DFT results

Formula	Symmetry	experiment	Method	Remark	Theoretical band gap [eV]
NaK3Cs2Br6	C2/m	-	HSE06	-	5.4
BaLiRb2Br5	Cmc21	-	HSE06	-	5.5
Nb3ScS6	P6322	-	r2SCAN	-	0.4
NpPa2O7	R-3m	-	HSE06	-	3.2
PbAgF4	I4/mcm	-	HSE06	-	2.1
SrCrN2	P21/c	-	HSE06	-	1.2
Ag2Au3F6	R-3c	-	r2SCAN	-	0.0
Sc3N2S	P63/mmc	-	HSE06	-	0.0
Dy2Ba3O5Cl2	I4/mmm	-	HSE06	4f levels left out	5.1
La2PbCaO6	R3	-	r2SCAN	-	2.8
Tl2SeS	Fmmm	-	HSE06	-	0.7
Au9Pd2Sr3	Immm	-	r2SCAN	-	0.0
HfFe4P12	Im-3	-	r2SCAN	-	0.0
Mn6VGe	P4/mmm	-	r2SCAN	-	0.0
La3PTe2	C2/m	-	r²SCAN+rVV10	-	0.0
Cs4B2O5	Cm	-	HSE06	-	4.0
Bi2AcK3S6	C2/m	-	HSE06	-	3.1
CoCaLi3N3	R-3	-	HSE06	-	0.0
PuFr2Br6	P-3m1	-	HSE06	-	2.2
TiZr2O6	P42/mnm	-	HSE06	-	4.2
HfNp3Rb2O12	R-3m	-	HSE06	-	3.5
AuCu2Br4	P-42m	-	HSE06	-	0.0
Pu2NiCaN4	Cmcm	-	r2SCAN	-	0.0
TiTe2	R-3m	TiTe2 (P-3m1): band gap 0 eV (metallic, no gap)	HSE06	-	0.0